First-principles data

Compound  Space group  Case  Functional  Remark  Highest zone-center phonon [cm-1]  observed
BaSrAg4Ge2Si2  Amm2  -  GGA-PBEsol  without LO-TO splitting  315  -
As4S3O  P1  +3% (001) biaxial strain  PET-OMAD-S+D3(BJ) (machine-learned potential)  without LO-TO splitting  488  -
C54 TiGe2  -  (001) biaxial strain, ε_∥ = +1%, ε_⊥ = 0  r²SCAN  without LO-TO splitting  306  -
MgHgO2  R-3m  -  GGA-PBEsol  without LO-TO splitting  665  -
B1 MgSe  -  -  GGA-PBEsol  without LO-TO splitting  190  -
LiAu2SbS4  I-4  at the lattice parameters of LiAg2SbS4  r²SCAN  without LO-TO splitting  339  -
θ-Al2O3  -  -  GGA-PBEsol  without LO-TO splitting  819  Al2O3 (corundum, R-3c): highest zone-centre phonon = 751 cm⁻¹ (ceramic, Raman backscattering)
LuPt2Si2  I4/mmm  on the lattice of LuCr2Si2  r²SCAN  without LO-TO splitting  506  -
Mg5CdO6  P2/m  -  GGA-PBEsol  without LO-TO splitting  621  -
NbGe2  I4/mmm  -  rev-vdW-DF2  without LO-TO splitting  214  -
YTi2Ge2  I4/mmm  -  GGA-PBEsol  without LO-TO splitting  296  -
ScZn2NiB  P4/mmm  -  SevenNet-0 (machine-learned potential)  without LO-TO splitting  576  -
AuCu2Zn  P4/mmm  -  PET-OMAD-S (machine-learned potential)  without LO-TO splitting  205  -
LaAgMgGa4  P4/mmm  -  HSE06  without LO-TO splitting  227  -
FeMn  Pm-3m  -  r²SCAN  doubtful; without LO-TO splitting  226  -
ScAuZnIn  F-43m  -  GGA-PBEsol  without LO-TO splitting  194  -
RaMgPH  P3m1  +0.5% biaxial strain in the (0001) plane  rVV10+SOC  without LO-TO splitting  1003  -
K3InI4  I4/mmm  under uniaxial strain of +2% in the [100] direction  r²SCAN  without LO-TO splitting  112  -
BaSiF6  Fm-3m  +4.5% (001) biaxial strain  r²SCAN+D3(BJ)  without LO-TO splitting  706  -
Fe2Ni2Tl  R-3m  -  GGA-PBEsol  without LO-TO splitting  230  -
Ga4SnBi2Se  I-42m  -  LDA  without LO-TO splitting  219  -
AuIn2  Fm-3m  -  PET-OMAD-S (machine-learned potential)  without LO-TO splitting  116  -
SrSnV2O8  P-3m1  -  GGA-PBEsol  without LO-TO splitting  970  -
cubic CaSiO3 perovskite  Pm-3m  -  r²SCAN+D3(BJ)-ATM  without LO-TO splitting  749  -